rVV10 predicts that a two-dimensional crystal of triclinic VNICl3 [P-1] (layer count 2) has a CBM depth below vacuum of 5.62 eV.
PBEsol predicts that Cl_P (site 1 of 5) in monoclinic beryllium diphosphide [C2/c] (site fraction 1/48) has a substitution energy E_sub of 1.34 eV.
r2SCAN predicts that rhombohedral GaPtBa2 [R3m] (remark: doubtful) has a mean Fermi velocity ⟨vF⟩ of 2.367 10⁵ m/s.
r2SCAN+rVV10 predicts that the (100) face of monoclinic PbMgS2 [C2/m] (thickness t = 14.0 Å) has a CBM depth below vacuum of 3.00 eV.
r2SCAN+rVV10 predicts that the (001) surface of Zr2In [C2/m] (20.7 Å film) has a surface formation energy of 1.74 J m-2.
optB88-vdW predicts that neutral Sn_Ru in rhombohedral Sn2Ru3S2 [R-3m] (vs. pure elements, 28 atoms/cell) (remark: doubtful: it includes the strain energy of another functional's geometry) has a defect formation energy of 1.77 eV.
r2SCAN predicts that the (001) face of monoclinic In4Ni3 [C2/m] (thickness t = 4.9 Å) has a surface formation energy of 1.03 J m-2.
revPBE0 predicts that ScCu4In3O8 [P2/m] has a calculated maximum bandgap in the neighbourhood of the Fermi energy of 2.756 eV and a calculated E_LUMO − E_HOMO of 2.756 eV.
HSE06+D3(BJ) gives a two-dimensional crystal of monoclinic ReMoTiS6 [Cm] (1L) a density of states N(E) averaged over approximately EF ± 0.2 eV of 0.108 states/eV per atom.
SG4 predicts that layered perovskite distrontium ruthenate [I4/mmm] has a density of states N(E) averaged over approximately EF ± 0.4 eV of 0.472 states/eV per atom.
vdW-DF2 gives orthorhombic GaIn3Se3S [Pmc21] a hole effective mass (harmonic mean over directions) of 0.202 m_0.
r2SCAN gives Rh_Sn in ilmenite cadmium metastannate (site fraction 1/8) a length of lattice vector a of 5.456 Å, a lattice parameter c of 15.00 Å, an average nearest-neighbor distance at the 6-coordinate dopant site of 2.015 Å and a volume change per atom of -0.841 %.
PBEsol gives hexagonal Al3RuHf2 [P63/mmc] a lowest zone-center optical phonon frequency (negative if imaginary) of 73.63 cm⁻¹.
HSE06 predicts that Al5P2As2Sb [R3m] has a length of lattice vector a of 4.023 Å, a lattice parameter c of 49.43 Å, a mass per unit volume of 3.368 g/cm^3, a mean nearest-neighbor separation of 2.430 Å and a shortest interatomic contact of 2.369 Å.
AM05 gives the (110) face of tetragonal Au4Ni [I4/m] (thickness t = 13.4 Å) a surface formation energy of 1.56 J m-2.
r2SCAN predicts that triclinic Zn3Mg2S3O2 [P1] (remark: doubtful) has a hole effective mass (harmonic mean over directions) of 0.736 m_0.
GLLB-SC predicts that monoclinic Ba2CP2Br2 [C2/m] (remark: doubtful) has an electron effective mass of 5.56 m_0.
HSE06 predicts that the (10-10) face of trigonal Ni2CoFe [P-3m1] (thickness t = 4.3 Å) (remark: doubtful: it includes the strain energy of another functional's geometry) has a surface formation energy of 1.66 J m-2.
HISS+SOC gives the (100) surface of Pb4Se3Te [Imm2] (12.4 Å film) a calculated direct band gap of 0.835 eV.
HSE06 predicts that the (101) surface of HfMoN [P4/nmm] (8.8 Å film) (remark: doubtful: it includes the strain energy of another functional's geometry) has a surface formation energy of 3.51 J m-2.
PBEsol gives Y_Sc (10-fold site) in tetragonal Zn4RuSc2 [P4/nmm] (site fraction 1/8) a density of states N(E) averaged over approximately EF ± 0.4 eV of 0.308 states/eV per atom.
LDA gives hexagonal YFBr2 [P63/mmc] a volume of 22.1 Å³ per atom.
TASK gives neutral Va_S (site 3 of 6) in trigonal ZrHf3S6Se2 [P3m1] (48-site supercell) (remark: doubtful) a net spin magnetisation per cell of 1.998 Bohr magnetons.
LDA+U predicts that the (001) face of monoclinic iron(II) niobate [C2/m] (thickness t = 6.0 Å) has a largest atomic spin magnetic moment of 3.672 Bohr magnetons.
r2SCAN predicts that neutral Va_S in tetragonal AlNiS2 [I-42d] (32-site supercell) (remark: doubtful: the cells may differ in a second way, such as a distortion that only some of them made, so their differences needn't come from the stated change) has a density of states N(E) averaged over approximately EF ± 0.4 eV of 0.292 states/eV per atom.
TASK predicts that the (010) face of monoclinic BiScSe3 [P21/m] (thickness t = 7.9 Å) has an ionization potential (IP) of 5.84 eV.
r2SCAN+SOC predicts that the (100) face of orthorhombic GaRuMg [Amm2] (thickness t = 14.7 Å) has a density of states N(E) averaged over approximately EF ± 0.2 eV of 0.410 states/eV per atom.
Experiment gives Zr0.5Ti0.5O2 (alloy, Pbcn) a band gap of 3.65 eV (diffuse reflectance at room temperature). SCAN predicts that monoclinic ordered Zr0.5Ti0.5O2 [P21] has a calculated direct band gap of 3.071 eV.
HSE06 gives a neutral Rh-on-Mg antisite (next to 8 Mg and 2 Rh) in Mg9LaRh3 [P-1] (26-atom cell, from the pure elements) (remark: doubtful: it includes the strain energy of another functional's geometry) a defect formation energy of -1.00 eV.
LDA predicts that the (10-11) surface of Co5Ge3 [P63/mcm] (3.7 Å film) has a net magnetic moment μ of 0.69 μB per atom.
PBEsol gives monoclinic PdCo2Y4 [C2/m] a volume of 21.0 Å³ per atom.
vdW-DF predicts that the (100) surface of BaNiZnAs2 [I-4m2] (4.1 Å film) has a calculated energy gap of 0.00 eV.